{"formula": "monoclinic AgCNS", "xc": "SevenNet-l3i5+D3(BJ) (machine-learned potential)", "volume [Å³/atom]": 17, "measured": "volume 18.00 Å³/atom (293 K, diffraction)"}